Computed values

- Nb3Co4Zn (R-3m): DFT-LDA average DOS within approximately ±0.2 eV of the Fermi level 1.010 states/eV per atom, spin polarisation near the Fermi level -7.09 %, maximum local spin moment 1.054 μ_B
- Pb2CdS3 (P-3m1, no. 164): TASK effective mass of electrons 0.28 mₑ
- NbRuBi (F-43m, no. 216): PET-OMat-S+D3(BJ) (machine-learned potential) minimum optical phonon frequency ω_min at the Γ point (imaginary modes negative) 162.9 cm⁻¹
- ordered Cs0.5Rb0.5HS (Pm, no. 6): HSE06 hybrid DFT shortest H nearest-neighbour distance 1.343 Å, largest H–ligand distance in the first coordination shell 1.343 Å
- SnCuP (P-62m): HSE06 hybrid DFT average DOS within approximately ±0.2 eV of the Fermi level 0.108 states/eV per atom
- SnTaNbS5O (Cm, no. 8): SevenNet-0 (machine-learned potential) enthalpy of formation -1.00 eV atom⁻¹
- Sr3V2O8 (R-3m, no. 166): DFT (PBEsol) mean atomic volume 13.8 Å3/atom [expt.: volume = 14.10 Å³/atom (diffraction)]
- LaAuCu2 (R3m, no. 160): AM05 average DOS within approximately ±0.2 eV of the Fermi level 0.630 states/eV per atom, average band velocity magnitude at EF 4.375 10⁵ m/s
- AgCuAl2O4 (P-6m2, no. 187), -1.2% biaxial strain in the (0001) plane: r2SCAN+rVV10 mean atomic volume 10.2 Å3/atom
- AgAlCl3Br (P1): mTASK (remark: doubtful) mh* (harmonic average over directions) 3.577 mₑ
- In3BN2P2 (P-4m2, no. 115): DFT (PBEsol) (remark: without LO-TO splitting) maximum zone-center phonon frequency (no LO-TO splitting) 635 cm⁻¹
- ordered ZnSe0.8Te0.2 (C2/m, no. 12): HSE06 hybrid DFT average DOS within approximately ±0.2 eV of the Fermi level 0.078 states/eV per atom
- NaAg4I5 (I4/mmm): r2SCAN meta-GGA ρ 6.124 g cm⁻³, average distance from each atom to its closest neighbor 3.044 Å, a-axis length 4.378 Å, c-axis lattice parameter 30.81 Å, average nearest-neighbor distance at the 6-coordinate I site 3.091 Å
- PtZn5 (P2/m, no. 10): PET-OMAD-S (machine-learned potential) mean atomic volume 13.8 Å3/atom
- ordered AlAs0.5Sb0.5 (I-42d, no. 122): DFT (PBEsol) (remark: doubtful) low-frequency dielectric constant 12.7
- TiPdGe (P-62m, no. 189), +0.5% uniaxial strain along [11-20]: N12 mean atomic volume 15.2 Å3/atom [expt.: unstrained TiPdGe (P-62m): volume = 15.52 Å³/atom (293 K, diffraction)]
- Y4Si3Ge5 (C2): r2SCAN meta-GGA enthalpy of formation -0.56 eV atom⁻¹
- lithium niobate-type ZnGeO3: HSE06 hybrid DFT calculated Eg 3.70 eV
- LiH3S2 (C2/m, no. 12): rVV10 Voigt–Reuss–Hill shear modulus 3.90 GPa, VRH-averaged elastic modulus E 10.65 GPa, highest Gamma-point phonon wavenumber of the calculated cell 2550 cm⁻¹, polycrystalline Poisson's ratio ν (Hill average) 0.366
- Ga6P2As3Sb (P-4m2, no. 115), +2% biaxial strain in the (001) plane: SevenNet-0 (machine-learned potential) mean atomic volume 24.0 Å3/atom
- wulfenite (PbMoO4), at 12 GPa: r2SCAN meta-GGA dilatation ΔV/V -11.62 %
- MgTe (P4/nmm, no. 129): HSE06+D3 calculated Eg 2.66 eV [expt.: MgTe (F-43m): band gap = 3.5 eV (quoted in the Experimental column of Table 1)]
- CoV (Pm-3m, no. 221): WC magnetization M 0.93 μB per atom
- Ga6PNSb4 (C222, no. 21): DFT-LDA enthalpy of formation -0.09 eV atom⁻¹
- ordered Mg0.25Hg0.25Zn0.5Se (P-4m2, no. 115): HSE06 hybrid DFT (remark: without LO-TO splitting) maximum zone-center phonon frequency (no LO-TO splitting) 317 cm⁻¹
- W2MoGeC4 (P3m1, no. 156), on the lattice of W2MoSiC4: HSE06 hybrid DFT (remark: without LO-TO splitting) maximum zone-center phonon frequency (no LO-TO splitting) 783 cm⁻¹
- PdIn2 (Fm-3m): BEEF-vdW C44 21.03 GPa, direction-averaged ωp 7.366 eV, orientationally averaged ρλ figure of merit 9.976 10⁻¹⁶ Ω m², polycrystalline Poisson's ratio ν (Hill average) 0.346, speed of sound (longitudinal, polycrystalline) 3.310 km/s, transverse wave speed cT in a polycrystalline solid 1.605 km/s
- ordered Rb0.5K0.5ScS2 (P-6m2, no. 187): RPA@r2SCAN enthalpy of formation -2.09 eV atom⁻¹
- Zr6CuP2 (P-62m, no. 189): PET-OMat-S (machine-learned potential) (remark: without LO-TO splitting) maximum zone-center phonon frequency (no LO-TO splitting) 286 cm⁻¹
- CuAsS2 (Pnma): r2SCAN meta-GGA mean atomic volume 19.5 Å3/atom
- VS2 (R3m, no. 160), -2.4% uniaxial strain along [1-100]: r2SCAN+rVV10 mean atomic volume 17.4 Å3/atom
- Zr2CB (Pmma, no. 51): DFT (PBEsol) average DOS within approximately ±0.2 eV of the Fermi level 0.394 states/eV per atom, Voigt–Reuss–Hill shear modulus 118.6 GPa, VRH-averaged elastic modulus E 296.6 GPa, polycrystalline Poisson's ratio ν (Hill average) 0.251, speed of sound (longitudinal, polycrystalline) 7.510 km/s, transverse wave speed cT in a polycrystalline solid 4.333 km/s